Simulation summary

[r²SCAN+SOC] InSn2 (space group I4/mmm): V/N = 27.1 Å^3/atom
[DFT (r2SCAN)] cubic RbKSe (space group F-43m): V/N = 40.8 Å^3/atom
[DFT (r2SCAN)] zinc aluminate spinel (space group Fd-3m): V/N = 9.4 Å^3/atom [experiment: volume 9.44 Å³/atom (diffraction)]
[r²SCAN+rVV10] orthorhombic ordered Cd0.5Mg0.5Te (space group Pmm2): V/N = 34.0 Å^3/atom
[PET-OMat-S (machine-learned potential)] NaCl-type zinc(II) selenide: V/N = 19.5 Å^3/atom [experiment: ZnSe (F-43m): volume 22.55 Å³/atom (diffraction)]
[rMS-RPBEl] tetragonal Cu2BaP4 (space group I4/mmm): V/N = 19.2 Å^3/atom
[PET-OMat-S (machine-learned potential)] monoclinic Al2Cu2SeSTe2 (space group C2): V/N = 24.0 Å^3/atom
[DFT (LDA)] Li2O (space group Pnma), +1.6% uniaxial strain along [100]: V/N = 7.5 Å^3/atom [experiment: unstrained Li2O (Fm-3m): volume 8.22 Å³/atom (diffraction)]
[DFT (r2SCAN)] Mg6HgO7 (space group Immm): V/N = 10.1 Å^3/atom
[hybrid DFT (HSE06)] tetragonal Rh2ScGe2 (space group I4/mmm): V/N = 16.5 Å^3/atom
[SG4] Rb3AuCl2 (space group Immm): V/N = 38.1 Å^3/atom
[GFN1-xTB (tight binding)] trigonal ordered GaP0.75As0.25 (space group P3m1), -1% (11-20) biaxial strain: V/N = 22.6 Å^3/atom
[DFT (PBEsol)] orthorhombic GaRuZn (space group Cmcm): V/N = 13.7 Å^3/atom
[r²SCAN+D3(BJ)] Ga7AlS8 (space group P3m1), +1% uniaxial strain along [11-20]: V/N = 21.7 Å^3/atom
[DFT (LDA)] tetragonal PdCs2H4 (space group P4_2/mnm), under uniaxial strain of +1.2% in the [001] direction: V/N = 21.9 Å^3/atom
[GAM] cubic GaCsH4 (space group F-43m): V/N = 21.9 Å^3/atom
[r²SCAN+rVV10] monoclinic YLaRbKTeS3 (space group Pm): V/N = 30.4 Å^3/atom
[DFT (r2SCAN)] tetragonal PrSeF (space group P4/nmm): V/N = 19.7 Å^3/atom
[hybrid DFT (HSE06)] Mg2Sc2Zn (space group I4/mmm): V/N = 21.4 Å^3/atom
[PET-MAD-S 1.6 (machine-learned potential)] orthorhombic TaCuAuAgTe4 (space group P222): V/N = 30.2 Å^3/atom
[WC] K3SeH (space group Pm-3m): V/N = 26.4 Å^3/atom
[hybrid DFT (HSE06)] HfTiVInC (space group Pmmm): V/N = 15.5 Å^3/atom
[PET-OMat-S+D3(BJ) (machine-learned potential)] trigonal Zn2MgO3 (space group P3m1), +4.5% (0001) biaxial strain: V/N = 12.7 Å^3/atom
[rev-vdW-DF2] orthorhombic Ga2Ag3Ca (space group Cmmm), +2% (001) biaxial strain: V/N = 20.4 Å^3/atom
[DFT (r2SCAN)] tetragonal NiRh4 (space group I4/m): V/N = 13.1 Å^3/atom
[DFT (r2SCAN)] tetragonal Al3NiPtCo (space group P4mm): V/N = 12.5 Å^3/atom
[r²SCAN+rVV10] rhombohedral ordered HgSe0.5Te0.5 (space group R3m): V/N = 31.8 Å^3/atom
[PET-OMat-S (machine-learned potential)] rhombohedral CaAg4Sb2 (space group R-3m): V/N = 22.7 Å^3/atom
[PET-OMat-S (machine-learned potential)] rhombohedral ordered CdSe0.75Te0.25 (space group R3m): V/N = 31.4 Å^3/atom
[hybrid DFT (HSE06)] orthorhombic Al4Zn2Pr2SiGe (space group Amm2): V/N = 19.2 Å^3/atom
[DFT (r2SCAN)] SrCuAgGeS3Se (space group P1), at 4 GPa: V/N = 20.5 Å^3/atom
[SevenNet-0 (machine-learned potential)] trigonal InCu2LaO4 (space group P-3m1), -1.5% (0001) biaxial strain: V/N = 16.1 Å^3/atom